[PBEsol] PtAu₂Zn (No. 35): electronic density of states near the Fermi level (within about 0.4 eV) = 0.301 states/eV per atom
[optB86b-vdW] Hf₄SnC₂Se (No. 187): average volume per atom = 16.5 Å3/atom
[PBEsol] Ag₂CdGeS₄ (No. 121): average volume per atom = 22.3 Å3/atom
[rVV10] BiY₃Se₆ (No. 6): lowest zone-center optical phonon frequency (negative if imaginary) = 44.40 1/cm
[r2SCAN+D3(BJ)] Pd₃TeS₄Se (No. 146): enthalpy of formation = -0.32 eV per atom
[r2SCAN+D3(BJ)] CH₅NO₂ (No. 7), at a pressure of 3 GPa: lattice constant a = 3.351 Å, b lattice parameter = 4.517 Å, c = 8.819 Å, density = 1.569 g cm⁻³, mean NN distance = 1.098 Å, d_min(C–first shell) = 1.105 Å; vs expt.: CH5NO2 (Pc): a = 3.775, b = 4.674, c = 9.095 Å (single crystal, 200 K, single-crystal X-ray diffraction, on the paper's own axes)
[r2SCAN] Zr₂AgGa (No. 225): density = 7.685 g cm⁻³, mean NN distance = 2.934 Å, lattice constant a = 6.776 Å, average Zr-site bond length (8 nearest neighbors) = 2.934 Å
[HSE06] Cd₂La₂Sb₂N (No. 139), same cell size and shape as Mg₂La₂Sb₂N: calculated energy band gap = 0.00 eV
[PBEsol] Mg2Si2P3Bi (C2) (remark: doubtful): static dielectric constant ε0 = 14.8
[PBEsol] cubic ScF₃: static dielectric constant ε0 = 8.2
[r2SCAN] RuPtP (No. 216): enthalpy of formation = -0.54 eV per atom
[HSE06] CaTa₂O₆ (No. 44): calculated energy band gap = 4.04 eV; vs expt.: CaTa2O6 (phase not stated): band gap 4.0 eV
[evGW0@r2SCAN] MgZrIrTl (No. 216): calculated energy band gap = 1.04 eV
[PET-OMat-S (machine-learned potential)] NiAl₄Si (No. 123): lowest zone-center optical phonon frequency (negative if imaginary) = 161.6 1/cm
[r2SCAN] SrCo₂CuO₄ (No. 123) (remark: doubtful: the cell and its end members may not have kept one structure): alloy formation enthalpy from the P4/mmm parent compounds SrCu₃O₄ and SrCo₃O₄ = 2.437 meV/atom
[rMS-RPBEl] TaNbW2 (Fm-3m): electronic density of states near the Fermi level (within about 0.2 eV) = 0.670 states/eV per atom, average Fermi velocity = 7.243 10⁵ m/s
[HSE06] Lu₂OSeF₂ (No. 166), +2% biaxial (112̄0) strain at constant perpendicular cell length: calculated smallest valence-to-conduction band gap at the same k-point = 3.556 eV
[RS-DDH] Al₂CO (No. 115), under biaxial strain of +1% in the (001) plane: calculated smallest valence-to-conduction band gap at the same k-point = 2.693 eV
[PBEsol] Rb₂InAsI₆ (No. 146), at a pressure of 1 GPa: average volume per atom = 39.3 Å3/atom
[N12] Sb4Al4NAs7 (R3m): average volume per atom = 24.9 Å3/atom
[PBEsol] RhAsSe (No. 198), at a pressure of 5 GPa (remark: without LO-TO splitting): highest-frequency Γ mode without LO–TO splitting = 292 1/cm
[SCAN+rVV10] Zr4LiCu (Cmmm): calculated energy band gap = 0.00 eV
[r2SCAN] Ag₂Cd₂In₂TeSe₅ (No. 1), same cell size and shape as Ag₂Zn₂In₂TeSe₅: lowest zone-center optical phonon frequency (negative if imaginary) = 13.10 1/cm
[WC] RbCaH₂F (No. 123): conduction-band effective mass = 0.48 m₀
[PET-OMat-S (machine-learned potential)] CsRb3H4Se4 (P1): average volume per atom = 32.1 Å3/atom
[PBEsol] Cu7Co (Fm-3m) (remark: not the ground state): average volume per atom = 11.2 Å3/atom
[r2SCAN] chalcopyrite CuInSe2 (I-42d): average volume per atom = 24.6 Å3/atom; vs expt.: volume 24.29 Å³/atom (diffraction)
[MS0] L12 Ni₃Al: electronic density of states near the Fermi level (within about 0.2 eV) = 0.375 states/eV per atom, average Fermi velocity = 3.608 10⁵ m/s, spin polarization near the Fermi level = -49.41 %, highest spin moment of any atom = 0.381 μ_B; vs expt.: ordered moment 0.075 μB (cubic Cu3Au type (L1_2), for Ni, magnetisation)
[PET-OMat-S (machine-learned potential)] La₂GaFeO₆ (No. 148) (remark: not the ground state): Voigt–Reuss–Hill shear modulus = 71.55 GPa, Young's modulus E in the Hill approximation = 186.2 GPa, elastic stiffness constant C11 = 262.5 GPa, elastic stiffness constant C12 = 128.7 GPa, elastic stiffness constant C13 = 93.75 GPa, elastic stiffness constant C33 = 252.4 GPa
[r2SCAN] InAl2NSb2 (Cm), on the lattice of InGa2NSb2 (remark: without LO-TO splitting): highest-frequency Γ mode without LO–TO splitting = 643 1/cm
[PBEsol] K₄Br₂IClF₄ (No. 38) (remark: without LO-TO splitting): highest-frequency Γ mode without LO–TO splitting = 351 1/cm
[optPBE-vdW] YInSTe (No. 160): lowest zone-center optical phonon frequency (negative if imaginary) = 52.42 1/cm